Calculated properties

Calculations on BaZnO2 (barium zinc oxide) [Pnma] with PBEsol yield a volume of 15.9 Å^3/atom. Experiment gives BaZnO2 (P3121) a volume of 16.84 Å³/atom (diffraction).
Calculations on Br(S) (site 2 of 2) in GdPS [Pnma] (1 in 16) with r2SCAN yield a calculated width of the largest electronic gap close to E_F of 0.335 eV and a calculated HOMO-LUMO energy gap ΔE_HL of 0.000 eV.
Calculations on ordered BeGeP0.5Sb0.5As [P1] with rSCAN (remark: doubtful: the gap is so narrow that the bands may be crossed or inverted) yield a calculated electronic band gap of 0.08 eV.
With PBEsol, we obtain for the (010) surface of HgN2 [C2/m] (8.7 Å film) (remark: doubtful) a distance between the top and bottom atomic planes of the slab of 9.083 Å.
Calculations on MoB (molybdenum monoboride) [I41/amd] with HSE12s yield an average DOS within approximately ±0.2 eV of the Fermi level of 0.276 states/eV per atom.
With HSE12, we obtain for a CuInSn(101) slab [P42/mmc] (3.6 Å film) a workfunction of 4.18 eV.
With HSE06+D3(BJ), we obtain for a sheet of Li2RuBr6 [P-31m] (2 layers) (remark: doubtful) an electron affinity χ of 5.99 eV.
Calculations on Zr(Nb) in NbMoRu6 [P4/mmm] (1 in 4) with HSE06 yield an average DOS within approximately ±0.4 eV of the Fermi level of 0.836 states/eV per atom.
With r2SCAN+D3(BJ), we obtain for Bi substituting for Te (site 2 of 3) in Hf2NbS3Te3 [P3m1] (1 in 12) an average DOS within approximately ±0.4 eV of the Fermi level of 0.428 states/eV per atom.
Calculations on a Ti2Ni3Si4(110) slab [Cmce] (7.0 Å film) with WC yield a workfunction of 4.46 eV.
With HSE12, we obtain for Ti8Co5Ir3 [I4/mmm] an average DOS within approximately ±0.4 eV of the Fermi level of 0.322 states/eV per atom, a spin polarization near the Fermi level of 69.47 % and a largest on-site spin moment of 1.899 μB.
With r2SCAN, we obtain for Al(i)× in Al6PAs5 [P-4m2] (48-atom cell, from the pure elements) an E_form of 4.29 eV.
Calculations on V(Mo)× in NbMoO4 [I-4m2] (30-atom cell) with r2SCAN yield a mean outward NN displacement Δr around the defect of 0.052 Å and a largest displacement magnitude among host-lattice atoms of 0.348 Å.
With PBEsol, we obtain for a NiFe2Se4(110) slab [C2/m] (9.9 Å film) a calculated electronic band gap of 0.00 eV.
Calculations on an antiperovskite Sr3GeO(001) slab [Pnma] (10.6 Å film) with PBEsol yield a valence band maximum below the vacuum level of 1.93 eV.
With PBEsol, we obtain for Au(Ca) in cubic pyrochlore calcium pyrotantalate (1 in 8) a calculated width of the largest electronic gap close to E_F of 1.919 eV and a calculated HOMO-LUMO energy gap ΔE_HL of 0.000 eV.